Calculations on Rb<sub>2</sub>Cu<sub>2</sub>STe (space group Amm2) with PBEsol yield a V/N of 33.2 Å³/atom. Calculations on Hf2Au4Cd3 (space group P-3m1) with SOGGA yield a V/N of 18.4 Å³/atom. With mBEEF, we obtain for chalcopyrite cadmium tin arsenide a V/N of 28.6 Å³/atom. With r2SCAN, we obtain for FeGa3 (space group P42/mnm) (+1.5% uniaxial strain along [100]) a V/N of 15.6 Å³/atom. In the lab, unstrained FeGa3 (P42/mnm) shows a volume of 16.12 Å³/atom (diffraction). With rev-vdW-DF2, we obtain for Ag<sub>2</sub>TiBr<sub>6</sub> (space group R-3) a V/N of 26.8 Å³/atom. Calculations on BaTaO2 (space group C2/m) with vdW-DF-C09 yield a V/N of 14.4 Å³/atom. With PBEsol, we obtain for Sm<sub>2</sub>O<sub>2</sub>Se (space group P-3m1) a V/N of 17.9 Å³/atom. Measurements on it find a volume of 18.36 Å³/atom (diffraction). With r2SCAN, we obtain for TiW2Al6 (space group C222) a V/N of 15.6 Å³/atom.